Calculated properties

PET-MAD-S 1.6 (machine-learned potential) run on Ag2AlF5 (Immm) finished: shear modulus (Hill average) = 22.84 GPa, Young's modulus (Hill average) = 62.11 GPa, Poisson's ratio (Hill average) = 0.360, longitudinal speed of sound in a polycrystal = 4.380 km/s, transverse speed of sound in a polycrystal = 2.050 km/s, elastic Debye temperature = 293.0 K
HSE06 run on hexagonal GeAs2O7 (No. 176), on the lattice of SiAs2O7 finished: calculated band gap = 5.26 eV
LDA run on rhombohedral Ga4AlNP4 (No. 160), -4.5% biaxial strain in the (0001) plane finished: energy relative to the unstrained cell = 51.76 meV/atom, mean in-plane stress, positive in tension = -10.91 GPa
r2SCAN run on monoclinic NaSbS2 (sodium antimony disulfide) (No. 12) finished: volume = 23.2 Å³/atom; vs experiment: NaSbS2 (P-1): volume 23.95 Å³/atom (diffraction)
r2SCAN run on Mo3Ir2Cu3 (R32) finished: volume = 14.0 Å³/atom
r2SCAN run on monoclinic Sc3LaAs4Se4 (No. 6), +2.25% biaxial strain in the (010) plane finished: energy relative to the unstrained cell = 7.952 meV/atom, mean in-plane stress, positive in tension = 2.549 GPa
PBEsol+SOC run on trigonal Cs2MnF6 (cesium hexafluoromanganate(IV)) (No. 164), +2% biaxial strain in the (0001) plane finished: largest spin moment on one atom = 2.698 μB, largest orbital moment on one atom, in size = 0.025 μB
HSE06 run on cubic AlRuSr2O6 (No. 225), +2% biaxial strain in the (001) plane (remark: not the ground state) finished: net magnetic moment = 0.30 μB/atom